Simulation summary

compound  symmetry  system  experimental value  theory  remark  result
Mg2Mn2SeTe3  P-4m2  using the Mg2Zn2SeTe3 cell parameters  -  r²SCANh  -  highest spin moment of any atom 4.494 μ_B
strontium hafnium oxide  R-3c  -  SrHfO3 (orthorhombic perovskite, Pnma): density = 7.6 g/cm³  hybrid DFT (HSE06)  -  mass density 7.686 g/cm3; average distance from each atom to its closest neighbor 2.164 Å; lattice parameter along the a axis 5.779 Å; cell length c 14.08 Å; mean Hf-site bond distance (CN = 6) 2.068 Å
In3GaAlN5  R3m  -  -  SOGGA11-X  -  theoretical lowest direct band-gap energy E_dir 3.144 eV
Ta2Mo3  R-3m  -  -  r²SCAN+SOC  -  average volume per atom 16.5 A^3/atom
Pb2HfOS3  Immm  -  -  AM05  -  average volume per atom 21.6 A^3/atom
tantalum(III) nitride  I4_1md  +1.6% isotropic strain within the (001) plane  unstrained TaN (P6/mmm): volume = 11.31 Å³/atom (diffraction)  DFT (PBEsol)  -  average volume per atom 10.9 A^3/atom
LaCeIr2Ga6  Amm2  +1% isotropic strain within the (001) plane  -  PBEsol+SOC  -  density of states within about 0.2 eV of the Fermi energy 1.286 states/eV per atom
Ag4SiGeSe6  Cm  -  -  SCAN+rVV10  doubtful: it includes the strain energy of another functional's geometry  formation energy -0.19 eV atom⁻¹
Cu2Ga2O5  R3m  -  -  DFT (r2SCAN)  -  average volume per atom 10.8 A^3/atom
Al5P4As  I-4  -  -  PET-OMat-S (machine-learned potential)  -  formation energy -0.60 eV atom⁻¹
InAlN2  I-42d  -1.5% [001] uniaxial strain  Al0.5In0.5N (alloy, wurtzite, P63mc): optical gap = 2.56 eV (film, sputtered on sapphire, degenerate n-type 10^20-10^21 cm-3, Burstein-Moss shifted)  vdW-DF-cx  -  theoretical lowest direct band-gap energy E_dir 1.432 eV
CdCo2O3  P3m1  -  -  rVV10+SOC  not the ground state  magnetic moment per atom 0.97 μ_B/atom
TaAs  I41md  -  highest zone-centre phonon = 260.9 cm⁻¹ (non-centrosymmetric body-centred tetragonal, single crystal, 300 K, polarized Raman scattering)  DFT (PBEsol)  without LO-TO splitting  highest-frequency Γ mode without LO–TO splitting 260 cm^-1
chalcopyrite silver indium disulfide  I-42d  +2% [100] uniaxial strain  -  hybrid DFT (HSE06)  -  lowest ω_opt(Γ) (< 0 if imaginary) 38.25 cm^-1
h-boron nitride  -  +1.2% [1-100] uniaxial strain  unstrained BN (hexagonal, P63/mmc): band gap = 6.4 eV (approximate)  r²SCAN+rVV10  -  theoretical Eg 4.66 eV
La4PAsSb2  P2/m  -  -  PET-OMAD-S (machine-learned potential)  -  lowest ω_opt(Γ) (< 0 if imaginary) 43.77 cm^-1